compound  symmetry  case  theory  remark  result  lab value
SeS  P4/mmm  (001) surface, 16.5 Å film  r²SCAN  doubtful: it includes the strain energy of another functional's geometry  surface energy per unit area -0.01 J/m2  -
Cd3Zn2S3Se2  R3m  -  GGA-PBEsol  -  conduction-band effective mass 0.10 m_e  -
(110)-oriented CoFe₂Ni surface  Pmmm  4.1-Å-thick slab  GGA-PBE  -  work function φ 4.76 eV  -
(110)-oriented calcium hydride fluoride surface  F-43m  9.7-Å-thick slab  GGA-PBEsol  -  calculated E_gap 3.89 eV  -
Ge4S2SeTe  Pm  -  LDA  -  formation energy -0.21 eV per atom  -
Pt2GeSi  Pmma  -  GGA-PBE  -  formation energy -0.47 eV per atom  -
ZrLiSiAs  P4/nmm  (100) surface, 3.6 Å film  LDA  -  calculated E_gap 0.00 eV  -
lanthanum oxide  P6/mmm  point defect N_O, 1 out of 18  r²SCAN  doubtful  calculated width of the largest electronic gap close to EF 1.122 eV  undoped La2O3 (P-3m1): band gap = 6.0 eV (indirect, approximate)
BST50  Cm  point defect Vac_Ti[0] (site 2 of 2), calculated in a cell of 30 atoms  LDA  -  total spin magnetic moment of the cell 3.981 μB; maximum site-projected spin moment 0.559 μB  -
iridium ditelluride  C2/m  -  r²SCAN  -  cell volume per atom 24.3 A^3/atom  IrTe2 (C2): volume = 23.77 Å³/atom (100 K, diffraction)
GeO₈Si₂Sn  Imm2  -  GGA-PBEsol  -  unit-cell edge length a 6.164 Å; b-axis length 6.316 Å; c lattice constant 5.748 Å; density ρ 5.573 g/cm^3; average nearest-neighbor distance 1.805 Å; mean nearest-neighbour (NN) distance of silicon for a coordination number of 6 1.826 Å  -
(001)-oriented bismuth disulfide surface  C2/m  13.2-Å-thick slab  LDA  doubtful: it includes the strain energy of another functional's geometry  surface energy per unit area 0.38 J/m2  -
galena (PbS)  Fm-3m  (110) surface, 8.3 Å film  HSE  -  E_vac − E_CBM 3.07 eV  PbS (Fm-3m): electron affinity = 4.6 eV (300 K)
GeSi₇  P3m1  -  r²SCAN  -  calculated width of the largest electronic gap close to EF 0.662 eV; calculated highest occupied to lowest unoccupied eigenvalue gap 0.662 eV  -
tin monosulfide  Pnma  -  GGA-PBEsol  -  unit-cell edge length a 11.12 Å; b-axis length 3.991 Å; c lattice constant 4.220 Å; density ρ 5.349 g/cm^3; average nearest-neighbor distance 2.634 Å; minimum nearest-neighbour distance 2.634 Å  a = 11.32, b = 4.05, c = 4.242 Å (diffraction, on the paper's own axes), density = 5.197 g/cm³ (herzenbergite, calculated from cell, X-ray)
CoNiGeSi  Pmm2  (110) surface, 6.7 Å film  LDA  -  work function φ 4.96 eV  -